Task: estimate the r2SCAN result for Ga2Mg10O20TiV2 [#1] (treated as non-magnetic).
Answer: density 3.79 g/cm³ and cohesive energy 5.42 eV/atom

Q: What does r2SCAN give for LaNi [P63/mmc]?
A: The density is 7.13 g/cm³, the cohesive energy is 4.53 eV/atom and the states at Fermi level is 0.846 per eV per atom.

Q: What does r2SCAN give for La5Al12 [C2/m]?
A: The density is 3.97 g/cm³, the energy above competing phases is 87 meV/atom, the cohesive energy is 4.12 eV/atom and the states at Fermi level is 0.45 per eV per atom.

Q: What does r2SCAN give for the Mn-Zn-Al compound Mn2ZnAl [#225]?
A: The net moment is 1.74 μB/atom.

Q: What does HSE06 give for Mg2V3O8 [P63mc]?
A: The calculated band gap is 2.41 eV.

Q: What does r2SCAN give for the Sr-Rh-Al compound SrRhAl [#63]?
A: The density is 5.50 g/cm³, the energy above competing phases is 175 meV/atom, the cohesive energy is 4.21 eV/atom and the states at Fermi level is 0.47 per eV per atom.

Task: estimate the r2SCAN+rVV10 result for the (001) face of iron telluride FeTe2 [#12].
Answer: surface energy 0.25 J/m2

Task: estimate the r2SCAN result for B2NTi4 [#11].
Answer: density 4.70 g/cm³, energy above competing phases 43 meV/atom, cohesive energy 6.22 eV/atom and states at Fermi level 0.53 per eV per atom

Task: estimate the r2SCAN+U result for the cobalt platinum gallium oxide CoPtGa2O6 [#60].
Answer: density 7.66 g/cm³ and energy above competing phases 27 meV/atom

Q: What does r2SCAN give for Ca3Y2P4 [C2/c]?
A: The energy of formation is -1.42 eV/atom.

Q: What does HSE06 give for beta-OPb?
A: The calculated band gap is 2.96 eV.
When it is measured, the band gap is 2.7 eV (at an unstated temperature).

Task: estimate the r2SCAN+U result for the copper iron titanium oxide Cu4FeTiO6 [#2].
Answer: energy of formation -1.52 eV/atom